Ag2GaBO4 in No. 82 by PBEsol => elastic constant C33 165.9 GPa, elastic constant C44 18.45 GPa, Poisson's ratio (Hill average) 0.424, longitudinal speed of sound in a polycrystal 5.253 km/s, transverse speed of sound in a polycrystal 1.905 km/s, elastic Debye temperature 288.5 K
YCo2Ge2 in No. 129 by PBEsol => elastic constant C33 205.6 GPa, elastic constant C44 67.86 GPa, Poisson's ratio (Hill average) 0.334, longitudinal speed of sound in a polycrystal 5.382 km/s, transverse speed of sound in a polycrystal 2.688 km/s, elastic Debye temperature 362.5 K [measured: YCo2Ge2 (I4/mmm): Debye temperature 400 K (single crystal, calorimetric, relaxation calorimetry)]
Ru2CoNiAl4 in No. 139 by PBEsol => elastic constant C33 333.1 GPa, elastic constant C44 124.3 GPa, Poisson's ratio (Hill average) 0.264, longitudinal speed of sound in a polycrystal 6.937 km/s, transverse speed of sound in a polycrystal 3.929 km/s, elastic Debye temperature 561.9 K
MgAg2I4 in I-42m by PBEsol => elastic constant C33 17.73 GPa, elastic constant C44 9.08 GPa, highest zone-centre vibration of the computed cell 253.6 cm⁻¹, Poisson's ratio (Hill average) 0.319, longitudinal speed of sound in a polycrystal 2.093 km/s, transverse speed of sound in a polycrystal 1.080 km/s
Nb2W2S7Te in No. 156 by rVV10 => elastic constant C33 58.09 GPa, elastic constant C44 5.67 GPa, Poisson's ratio (Hill average) 0.342
ZrCoSi in No. 129 by PBEsol => elastic constant C33 291.8 GPa, elastic constant C44 103.0 GPa, Poisson's ratio (Hill average) 0.258, longitudinal speed of sound in a polycrystal 6.803 km/s, transverse speed of sound in a polycrystal 3.886 km/s, elastic Debye temperature 525.7 K
SrGeF6 (strontium hexafluorogermanate) in No. 166 by optB88-vdW => elastic constant C33 165.9 GPa, elastic constant C44 26.15 GPa, Poisson's ratio (Hill average) 0.326, longitudinal speed of sound in a polycrystal 4.816 km/s, transverse speed of sound in a polycrystal 2.446 km/s, elastic Debye temperature 349.6 K
Mg2Pd8Zn in No. 123 by optPBE-vdW => elastic constant C33 132.5 GPa, elastic constant C44 55.28 GPa, Poisson's ratio (Hill average) 0.381
chalcopyrite cadmium silicon arsenide by PBEsol => elastic constant C33 86.90 GPa, elastic constant C44 43.81 GPa, Poisson's ratio (Hill average) 0.294, longitudinal speed of sound in a polycrystal 4.665 km/s, transverse speed of sound in a polycrystal 2.520 km/s, elastic Debye temperature 291.3 K
Cs2HfBrCl4I in No. 107 by r2SCAN => elastic constant C33 14.93 GPa, elastic constant C44 7.71 GPa, energy of mixing from Cs2HfBr5I and Cs2HfCl5I in the I4mm structure -1.249 meV/atom, Poisson's ratio (Hill average) 0.265, longitudinal speed of sound in a polycrystal 2.185 km/s, transverse speed of sound in a polycrystal 1.236 km/s
Sc4Ir2Si in No. 166 by PBEsol => elastic constant C33 172.0 GPa, elastic constant C44 54.95 GPa, Poisson's ratio (Hill average) 0.357, longitudinal speed of sound in a polycrystal 4.833 km/s, transverse speed of sound in a polycrystal 2.277 km/s, elastic Debye temperature 289.2 K
Ca2AgGaSe4 in No. 121 by HSE06 => elastic constant C33 50.69 GPa, elastic constant C44 6.29 GPa, Poisson's ratio (Hill average) 0.417, longitudinal speed of sound in a polycrystal 3.559 km/s, transverse speed of sound in a polycrystal 1.344 km/s, elastic Debye temperature 145.7 K
Zr4MoGe3 in No. 140 by PBEsol => elastic constant C33 279.8 GPa, elastic constant C44 51.50 GPa, Poisson's ratio (Hill average) 0.284, longitudinal speed of sound in a polycrystal 5.702 km/s, transverse speed of sound in a polycrystal 3.134 km/s, elastic Debye temperature 396.9 K
Ti3CuPt2 in No. 123 by PBEsol => elastic constant C33 267.2 GPa, elastic constant C44 108.8 GPa, Poisson's ratio (Hill average) 0.324, longitudinal speed of sound in a polycrystal 5.053 km/s, transverse speed of sound in a polycrystal 2.577 km/s, elastic Debye temperature 351.8 K
WMo3Ru4 in P-6m2 by PBEsol => elastic constant C33 585.1 GPa, elastic constant C44 123.4 GPa, Poisson's ratio (Hill average) 0.312, longitudinal speed of sound in a polycrystal 6.188 km/s, transverse speed of sound in a polycrystal 3.232 km/s, elastic Debye temperature 442.9 K
Lu3Ru2Ni in No. 123 by r2SCAN => elastic constant C33 216.6 GPa, elastic constant C44 47.33 GPa, Poisson's ratio (Hill average) 0.297, longitudinal speed of sound in a polycrystal 4.067 km/s, transverse speed of sound in a polycrystal 2.187 km/s, elastic Debye temperature 277.5 K
Sc4ZrZn in No. 123 by PBEsol => elastic constant C33 95.60 GPa, elastic constant C44 53.84 GPa, Poisson's ratio (Hill average) 0.264, longitudinal speed of sound in a polycrystal 5.203 km/s, transverse speed of sound in a polycrystal 2.946 km/s, elastic Debye temperature 350.2 K
Hf6SnC in No. 148 by PBEsol => elastic constant C33 236.1 GPa, elastic constant C44 60.78 GPa, Poisson's ratio (Hill average) 0.290, longitudinal speed of sound in a polycrystal 4.061 km/s, transverse speed of sound in a polycrystal 2.208 km/s, elastic Debye temperature 271.9 K
Pd3B in P6322 by r2SCAN => elastic constant C33 230.2 GPa, elastic constant C44 56.25 GPa, Poisson's ratio (Hill average) 0.383, longitudinal speed of sound in a polycrystal 4.915 km/s, transverse speed of sound in a polycrystal 2.142 km/s, elastic Debye temperature 303.8 K
Ir3InAl2 in P4/mmm by PBEsol => elastic constant C33 300.8 GPa, elastic constant C44 100.8 GPa, Poisson's ratio (Hill average) 0.312, longitudinal speed of sound in a polycrystal 4.978 km/s, transverse speed of sound in a polycrystal 2.604 km/s, elastic Debye temperature 356.1 K
Ti2NbAl3 in No. 164 by PBEsol => elastic constant C33 287.1 GPa, elastic constant C44 44.96 GPa, Poisson's ratio (Hill average) 0.302, longitudinal speed of sound in a polycrystal 6.541 km/s, transverse speed of sound in a polycrystal 3.484 km/s, elastic Debye temperature 459.4 K
AuCoS2 in No. 194 by PBEsol => elastic constant C33 374.7 GPa, elastic constant C44 25.37 GPa, Poisson's ratio (Hill average) 0.338, longitudinal speed of sound in a polycrystal 4.790 km/s, transverse speed of sound in a polycrystal 2.370 km/s, elastic Debye temperature 312.7 K
VCr2Mn in No. 139 by PBEsol => elastic constant C33 511.7 GPa, elastic constant C44 95.24 GPa, Poisson's ratio (Hill average) 0.302, longitudinal speed of sound in a polycrystal 7.511 km/s, transverse speed of sound in a polycrystal 3.998 km/s, elastic Debye temperature 592.7 K
TaVCrC2 in R3m by PBEsol => elastic constant C33 443.4 GPa, elastic constant C44 117.2 GPa, Poisson's ratio (Hill average) 0.288, longitudinal speed of sound in a polycrystal 6.818 km/s, transverse speed of sound in a polycrystal 3.719 km/s, elastic Debye temperature 564.5 K
MgSnP in No. 129 by PBEsol => elastic constant C33 70.42 GPa, elastic constant C44 16.32 GPa, Poisson's ratio (Hill average) 0.305, longitudinal speed of sound in a polycrystal 4.165 km/s, transverse speed of sound in a polycrystal 2.205 km/s, elastic Debye temperature 247.8 K
Y2Ag2Sn in No. 127 by PBEsol => elastic constant C33 105.3 GPa, elastic constant C44 45.35 GPa, Poisson's ratio (Hill average) 0.305, longitudinal speed of sound in a polycrystal 4.120 km/s, transverse speed of sound in a polycrystal 2.184 km/s, elastic Debye temperature 255.8 K
RbLiCdTe2 in I-4m2 by PBEsol => elastic constant C33 33.25 GPa, elastic constant C44 7.51 GPa, Poisson's ratio (Hill average) 0.279, longitudinal speed of sound in a polycrystal 2.665 km/s, transverse speed of sound in a polycrystal 1.476 km/s, elastic Debye temperature 155.6 K
Ni3CuAl6 in P3m1 by HSE06 => elastic constant C33 279.9 GPa, elastic constant C44 95.86 GPa, Poisson's ratio (Hill average) 0.220
Ti2SiAsTe2 in No. 115 by rVV10 => elastic constant C33 48.28 GPa, elastic constant C44 15.72 GPa, Poisson's ratio (Hill average) 0.246
Mg2RhSi in No. 194 by PBEsol => elastic constant C33 127.4 GPa, elastic constant C44 67.91 GPa, Poisson's ratio (Hill average) 0.226, longitudinal speed of sound in a polycrystal 6.500 km/s, transverse speed of sound in a polycrystal 3.867 km/s, elastic Debye temperature 500.7 K
Sr2CaP2O8 in R-3m by r2SCAN => elastic constant C33 220.8 GPa, elastic constant C44 45.13 GPa, Poisson's ratio (Hill average) 0.284, longitudinal speed of sound in a polycrystal 6.398 km/s, transverse speed of sound in a polycrystal 3.515 km/s, elastic Debye temperature 503.8 K
LaPt4Ni in No. 191 by r2SCAN => elastic constant C33 324.6 GPa, elastic constant C44 75.81 GPa, Poisson's ratio (Hill average) 0.321, longitudinal speed of sound in a polycrystal 4.372 km/s, transverse speed of sound in a polycrystal 2.244 km/s, elastic Debye temperature 287.0 K